First-principles data

Pb2Hg4STe5 [P3m1] by r2SCAN -> E_form -0.20 eV per atom
Ba2AgAuO4 (barium silver gold oxide) [C2/m], +3.38% shear deformation between [100] and [001] by HSE06 -> softest optical mode frequency at q = 0 (negative if unstable) 45.73 cm^-1
Cd2Sn2S3Se [Cm] by PBEsol -> average volume per atom 23.8 Å^3/atom
Zr4CN [Cmmm] by HSE06 -> average volume per atom 16.4 Å^3/atom
Hf2PtSi2 (hafnium platinum silicide) [Immm] by SevenNet-0 (machine-learned potential) -> average volume per atom 16.8 Å^3/atom
Ti3Se2S4 [C2/m], pressure: 1 GPa by rVV10 (remark: without LO-TO splitting) -> highest Γ-point phonon frequency 344 cm^-1
Si-III, pressure: 1.5 GPa by spline MEAM (force field) -> average volume per atom 17.1 Å^3/atom; vs measured: Si (Ia-3) at ambient pressure: volume 18.26 Å³/atom (diffraction)
Rb2I2BrCl [Cm], +1.12% shear deformation between [001] and [010] by PBEsol -> softest optical mode frequency at q = 0 (negative if unstable) 22.23 cm^-1, orientationally averaged electronic relative permittivity εr,∞ 3.446, directionally averaged long-wavelength refractive index 1.856
KNaTl2Br4 (potassium sodium thallium bromide) [P2/m] by mBEEF -> average volume per atom 35.5 Å^3/atom
Pd3Zn intermetallic [Pm-3m], under biaxial strain of +1.5% in the (001) plane, other dimensions fixed by WC -> softest optical mode frequency at q = 0 (negative if unstable) 122.9 cm^-1
CaIn2SnO6 [R3], at 9 GPa by HISS (remark: without LO-TO splitting) -> highest Γ-point phonon frequency 703 cm^-1
HfPd2Mg intermetallic [P63/mmc] by PBEsol -> average volume per atom 17.3 Å^3/atom
L12 VRh3 by MS1 -> DOS near EF (about ±0.2 eV) 0.482 states/eV per atom, average Fermi velocity 5.289 10⁵ m/s
SrIrGe2 (strontium iridium germanide) [R-3m], lattice fixed to that of SrNiGe2 by HSE06 -> DOS near EF (about ±0.2 eV) 0.373 states/eV per atom, average Fermi velocity 5.516 10⁵ m/s
RbAgO2 (rubidium silver oxide) [Pmmm] by SCAN -> calculated Eg^dir 1.492 eV
HgZnS2 (mercury zinc sulfide) [Pmn21] by optPBE-vdW -> average volume per atom 23.6 Å^3/atom
SbInS3 [R3c] by r2SCAN -> calculated Eg^dir 1.496 eV
La3GaIn2 intermetallic [P4/mmm] by r2SCAN -> DOS near EF (about ±0.4 eV) 0.620 states/eV per atom, highest zone-center phonon frequency of the computed cell 156.8 cm^-1
ZnSc2O4 spinel by rigid-ion Morse (force field) -> longitudinal wave speed cL in a polycrystal 7.820 km s⁻¹, shear sound speed (polycrystalline) 4.154 km s⁻¹, Debye temperature ΘD from the average sound velocity 606.3 K
Ni5Cu intermetallic [P4/mmm], lattice fixed to that of Ni5Ag by LDA -> DOS near EF (about ±0.2 eV) 1.682 states/eV per atom, spin polarisation in the vicinity of the Fermi level -76.31 %, largest on-site spin moment 0.638 μB
TiMoS3Te [P3m1], at 4 GPa by SCAN+rVV10 -> DOS near EF (about ±0.2 eV) 0.359 states/eV per atom, spin polarisation in the vicinity of the Fermi level 53.75 %, largest on-site spin moment 0.544 μB
CuAg3In2 intermetallic [P1] by r2SCAN -> density 9.522 g/cc, average distance from each atom to its closest neighbor 2.849 Å, a-axis length 5.044 Å, b-axis lattice constant 5.149 Å, c-axis length 5.553 Å, mean bond length at the Ag site for 12-fold coordination 2.939 Å
CuNb2Sb3 (copper niobium antimonide) [P-4m2] by r2SCAN -> E_form -0.22 eV per atom
Cd4SnS5 (cadmium tin sulfide) [I4/mmm] by PBEsol (remark: without LO-TO splitting) -> highest Γ-point phonon frequency 262 cm^-1